Formula & Symmetry & Functional & Remark & Formation energy [eV/atom] & measured \\
\hline
V$_2$CAs MAX phase & - & vdW-DF3-opt2 & - & -0.6 & - \\
hexagonal Mn$_3$Ge & P6$_3$/mmc, hexagonal & revPBE & - & -0.1 & - \\
Gd2O3 & Ia-3 & r²SCAN & - & -3.7 & formation enthalpy -434 kcal/mol (298 K) \\
Mn3O4 & I41/amd & PBEsol & - & -1.6 & formation enthalpy -1387 kJ/mol (298 K) \\
Co$_2$Al$_5$ & P6$_3$/mmc, hexagonal & PBE & - & -0.5 & formation enthalpy -70 kcal/mol (298 K) \\
CsYCdSe$_3$ & Cmcm, orthorhombic & HSE06+D3 & - & -1.6 & - \\
Mg$_2$Si & Fm$\bar{3}$m, cubic & HSE06 & - & -0.2 & formation enthalpy -67 kJ/mol \\
Ti2InC & P63/mmc & PBE+D3 & - & -0.7 & - \\
Cs$_2$HgSn$_3$Se$_8$ & P2$_1$2$_1$2$_1$, orthorhombic & r²SCAN & - & -0.7 & - \\
lawrencite (FeCl$_2$) & - & PBE+U & - & -1.3 & formation enthalpy -341.79 kJ/mol (298.15 K) \\
CoGa$_3$ & P4$_2$/mnm, tetragonal & PBE & - & -0.3 & formation enthalpy -118 kJ/mol, or -0.305 eV per atom (give or take 0.023, by high-temperature direct synthesis calorimetry) \\
monoclinic SrAl$_2$O$_4$ & - & PBEsol & - & -3.1 & formation enthalpy -2338.9 kJ/mol, or -3.463 eV/atom (298 K) \\
α-Ta5Si3 & I4/mcm & MACE-MPA-0 (a learned potential that was trained on PBE), at its own relaxed structure and not DFT's & - & -0.6 & formation enthalpy -76 kcal/mol (298 K) \\
hexagonal Mn5Si3 & P63/mcm & MS2 & - & -0.3 & formation enthalpy -200.9 kJ/mol (298 K) \\
CsInTe$_2$ & C2/c, monoclinic & PBE0 & - & -0.9 & - \\
α-K$_2$Hg$_3$Sn$_2$S$_8$ & - & r2SCAN+D4 & - & -0.7 & - \\
Tl$_3$AsSe$_3$ & R3m, rhombohedral & PBE+D3 & - & -0.3 & - \\
Hg$_3$AsS$_4$Br & P6$_3$mc, hexagonal & RPBE & it relaxed far from the starting structure & -0.1 & - \\
Dy2O3 & Ia-3 & HSE06+D3 & - & -3.8 & formation enthalpy -445.8 kcal/mol (298 K, combustion calorimetry) \\
CsCl-type TmAu & Pm-3m & HSEsol & - & -0.9 & - \\
RbY(TeO$_3$)$_2$ & Pnma, orthorhombic & revTPSS & - & -1.9 & - \\
ScAu$_2$ & I4/mmm, tetragonal & HSE06+D3 & - & -0.9 & formation enthalpy -250.2 kJ/mol (high-temperature direct synthesis calorimetry) \\
zinc-blende BP & F-43m & PET-OMat (a learned potential that was trained on PBE), at its own relaxed structure and not DFT's & - & -0.4 & formation enthalpy -115 kJ/mol (give or take 0.024, from β-rhombohedral boron and white phosphorus, at 298 K, by fluorine combustion calorimetry) \\
stannite Cu$_2$CdSnSe$_4$ & - & SCAN & - & -0.4 & - \\
K$_2$Mg(CO$_3$)$_2$ & R$\bar{3}$m, rhombohedral & BEEF-vdW & - & -1.9 & - \\
ReSi & P2$_1$3, cubic & optB88-vdW & - & -0.2 & formation enthalpy -52.7 kJ/mol (cubic, 298 K, uncertainty 20.9 kJ/mol) \\
L21 Mn$_2$VAl & - & revPBE+D3 & - & -0.3 & - \\
half-Heusler MnPtSn & F$\bar{4}$3m, cubic & BEEF-vdW, with its ensemble's spread & - & -0.3 & - \\
rock-salt ThC & Fm-3m & revPBE & - & -0.3 & formation enthalpy -126.4 kJ/mol (cubic, 298 K) \\
rock-salt EuSe & Fm-3m & HSE06 & - & -2.2 & formation enthalpy -392.4 kJ/mol (rock-salt, 298 K) \\
Be$_2$C & Fm$\bar{3}$m, cubic & vdW-DF2 & - & -0.3 & formation enthalpy -0.4041 eV/atom (298 K) \\
monoclinic Li$_2$ZrO$_3$ & C2/c, monoclinic & HSE06+D3 & - & -2.9 & formation enthalpy -1777 kJ/mol, or -3.069 eV/atom (298.15 K, isoperibol solution calorimetry) \\